DFT results

According to r2SCAN+rVV10, Zr$_6$CI$_{12}$ in R$\bar{3}$, #148 has an energy of formation of -1.11 eV/atom.
At the hybrid DFT (HSE06) level, cubic double perovskite Ba$_2$YBiO$_6$ shows a calculated band gap of 3.94 eV.
At the DFT (PBEsol) level, NaIn$_2$AlF$_6$ in Fm$\bar{3}$m, #225 shows a net moment of 0.00 μB/atom.
At the PBEsol+DMFT at 600 K, paramagnetic level, Mn$_7$ThO$_{12}$ in Im$\bar{3}$, #204 (double counting: following, kelvin: 600) shows a paramagnet's gap by DMFT of 0.0 eV, a paramagnet's largest lasting local moment along one axis by DMFT of 4.1 μB and a largest instantaneous local moment along one axis by DMFT of 4.17 μB.
According to DFT (r2SCAN), Cu2FeTiS4 in P-42m has a net moment of 0.00 μB/atom.
According to r2SCAN+rVV10, titanium trichloride in P$\bar{1}$, #2 has a volume of 23.3 Å³/atom. Measurements on TiCl3 (R-3) find a volume of 24.04 Å³/atom (diffraction).
At the hybrid DFT (HSE06) level, Sr$_2$NbMoO$_6$ in I4/m, #87 shows a calculated least direct gap of 1.72 eV and a density of 5.92 g/cm³.
According to vdW-DF3-opt2, TaTcO$_4$Cl$_4$ in Amm2, #38 has a calculated excess of a free layer's least direct gap over its band gap of 0.00 eV, a depth of a free layer's highest filled level below the vacuum's of 8.15 eV, a step in the vacuum level across a free layer of 0.00 eV, a calculated excess of a free layer's band gap over the crystal's of 0.12 eV and a net moment of a free layer of 0 μB per nm².
According to the learned potential PET-MAD, at its own relaxed structure and not DFT's, Sr$_3$Zr$_2$O$_9$ in Cm, #8 has a volume in a learned potential, at its own relaxed structure of 13.40 Å³ per atom, a formation energy in a learned potential, at its own relaxed structures of -2.999 eV per atom and an energy above rivals in a learned potential, at its own relaxed structures of 35 meV per atom.
At the DFT (r2SCAN) level, U$_3$MnSb$_5$ in P6$_3$/mcm, #193 shows a volume of 25.7 Å³/atom.
According to DFT (r2SCAN), K$_2$CrVF$_6$ in Fm$\bar{3}$m, #225 has a density of 3.46 g/cm³ and a cohesive energy of 4.48 eV/atom.
According to HSE06+D3, NHCl$_4$ in P$\bar{1}$, #2 has a calculated least direct gap of 4.00 eV and a density of 2.00 g/cm³.
According to DFT (r2SCAN), Li$_{11}$Fe$_2$N$_7$ in P1, #1 has a volume of 9.4 Å³/atom.
According to r2SCAN+U, LiV$_2$F$_6$ in P4$_2$/mnm, #136 has a largest atomic moment of 1.92 μB, a magnetisation of 0.58 T, a size of the spin polarisation at Fermi level of 100 % and a lead of parallel spins over the best other order of 14 meV per magnetic atom.
According to r2SCAN+U, MnFeCl$_4$ in P$\bar{4}$2$_1$m, #113 has a net moment of 0.00 μB/atom.
At the DFT (r2SCAN) level, PtAu5In4 in P3m1 (no spin) shows a calculated band gap of 0.00 eV.